First-principles data

## ZrTaCN (P3m1, no. 156), -1.2% uniaxial strain along [1-100]
WC results
D(E) averaged from about 0.2 eV below to about 0.2 eV above EF: 0.705 states/eV per atom
avg. Fermi velocity vF: 3.002 10⁵ m/s

## CoPt (Pmma)
PBEsol results
D(E) averaged from about 0.2 eV below to about 0.2 eV above EF: 1.047 states/eV per atom
avg. Fermi velocity vF: 3.170 10⁵ m/s
DOS spin polarization near EF: -58.29 %
arithmetic mean of the Voigt and Reuss shear moduli: 92.28 GPa
Hill Young's modulus EH: 246.7 GPa
maximum local spin moment: 1.863 Bohr magnetons
observed: CoPt (P4/mmm): ordered moment = 1.7 μB (powder, for Co, neutron diffraction); CoPt (phase not stated): Young's modulus = 196.13 GPa (tempered after quenching, partly ordered)

## Sn8CuAu (C222, no. 21), -1% biaxial strain in the (001) plane
optB88-vdW results
D(E) averaged from about 0.2 eV below to about 0.2 eV above EF: 0.452 states/eV per atom
strain energy: 1.611 meV atom⁻¹
mean biaxial stress (tension positive): -0.969 GPa

## TiWO4 (Cmmm, no. 65), +1.5% biaxial strain in the (001) plane
r2SCAN results
D(E) averaged from about 0.2 eV below to about 0.2 eV above EF: 0.579 states/eV per atom

## Cs3Sb (P63/mmc, no. 194)
PBE results
remark: doubtful
D(E) averaged from about 0.2 eV below to about 0.2 eV above EF: 0.269 states/eV per atom

## WNbZr2C4 (C2/m, no. 12)
PBEsol results
D(E) averaged from about 0.2 eV below to about 0.2 eV above EF: 0.328 states/eV per atom

## Fe4P (Pm-3m, no. 221)
PBEsol results
D(E) averaged from about 0.2 eV below to about 0.2 eV above EF: 1.136 states/eV per atom
DOS spin polarization near EF: -56.75 %
maximum local spin moment: 3.225 Bohr magnetons

## Al3PtRu4Ti2 (R3m, no. 160), -3% uniaxial strain along [0001]
LDA results
D(E) averaged from about 0.2 eV below to about 0.2 eV above EF: 0.321 states/eV per atom
strain energy: 12.78 meV atom⁻¹
σ_uniaxial (tensile > 0): -10.48 GPa

## SnSi3CGe3 (Pmm2, no. 25), -3.6% biaxial strain in the (001) plane, other dimensions held
LDA results
D(E) averaged from about 0.2 eV below to about 0.2 eV above EF: 0.147 states/eV per atom

## PtSnTe4 (P2/m, no. 10), +2% uniaxial strain along [010], other dimensions held
rev-vdW-DF2 results
D(E) averaged from about 0.2 eV below to about 0.2 eV above EF: 0.365 states/eV per atom

## SnMoTe4 (P-6m2)
LAK results
D(E) averaged from about 0.2 eV below to about 0.2 eV above EF: 0.341 states/eV per atom

## rock-salt MnTe
r2SCAN results
remark: not the ground state
D(E) averaged from about 0.2 eV below to about 0.2 eV above EF: 0.182 states/eV per atom
avg. Fermi velocity vF: 4.664 10⁵ m/s
DOS spin polarization near EF: 59.14 %
maximum local spin moment: 4.497 Bohr magnetons
observed: MnTe (NiAs type, P63/mmc): ordered moment = 5 μB (for Mn)